First-principles data

PET-MAD-S 1.6 (machine-learned potential) gives monoclinic VWGe4 (C2/m, #12) a V/N of 14.7 Å3/atom.

PET-MAD-S 1.6 (machine-learned potential) gives triclinic Al2B2PSbAs2 (P1, #1) a V/N of 18.7 Å3/atom.

r²SCAN gives TiTa6W (Pm-3) a V/N of 17.9 Å3/atom.

r²SCAN predicts that tetragonal ZrPd7As2 (I4/mmm, #139) has a V/N of 16.5 Å3/atom.

PET-MAD-S 1.6 (machine-learned potential) gives ZnCdSe2 (Pmn21) a V/N of 26.0 Å3/atom.

HSE06 predicts that orthorhombic ordered AlP0.5Sb0.5 (Fdd2, #43) has a V/N of 24.4 Å3/atom.

PBEsol predicts that hexagonal TbCuGe (P6_3mc, #186) has a V/N of 18.4 Å3/atom.

PBEsol predicts that hexagonal Ba2Ag3HgGa6 (P-6m2, #187) has a V/N of 21.3 Å3/atom.

PBEsol predicts that monoclinic Mg2ZnV2O8 (C2/m, #12) has a V/N of 11.0 Å3/atom.

r²SCAN gives tetragonal Hf5Mn4Ru (P4/mmm, #123) a V/N of 17.7 Å3/atom.

MACE-MPA-0 (machine-learned potential) gives tetragonal CaZrIr2Al (I-4m2, #119) a V/N of 20.4 Å3/atom.

PBEsol gives Ca2Y3LuO8 (Cm) a V/N of 13.7 Å3/atom.

r²SCAN+rVV10 predicts that Co2PtAl4 (C2/m) has a V/N of 13.3 Å3/atom.

PBEsol gives tetragonal Ta2WSi2 (P4/mbm, #127) a V/N of 15.0 Å3/atom.

LDA predicts that theta-Al2O3 (C2/m, #12) has a V/N of 9.1 Å3/atom. When it is measured, the volume is 9.37 Å³/atom (diffraction).

PET-OMat-S+D3(BJ) (machine-learned potential) gives monoclinic Bi2MoO6 (C2/m, #12) a V/N of 13.8 Å3/atom. Measurements on Bi2MoO6 (Pca21) find a volume of 13.59 Å³/atom (diffraction).

r²SCAN+rVV10 gives GaPbIO6 (P312) a V/N of 13.7 Å3/atom.

PBEsol gives orthorhombic Zr3VO (Cmcm, #63) a V/N of 16.6 Å3/atom.

PBEsol gives Ba2InTe4 (P21/m) a V/N of 36.6 Å3/atom.

MACE-MPA-0 (machine-learned potential) gives monoclinic In3Te2 (C2/m, #12) a V/N of 32.0 Å3/atom.

HSE06 predicts that orthorhombic HfGeO4 (P2_12_12, #18) has a V/N of 10.6 Å3/atom. Experimentally, HfGeO4 (I41/a) has a volume of 10.34 Å³/atom (diffraction).

BEEF-vdW predicts that orthorhombic Pd2B (Pnnm, #58) has a V/N of 13.1 Å3/atom. In the lab, it shows a volume of 12.47 Å³/atom (diffraction).

r²SCAN+D3(BJ) gives monoclinic MgGa2GeO6 (C2/c, #15) a V/N of 11.6 Å3/atom.

PET-OMat-S (machine-learned potential) predicts that cubic Fe13Sn3 (Pm-3m, #221) has a V/N of 13.2 Å3/atom.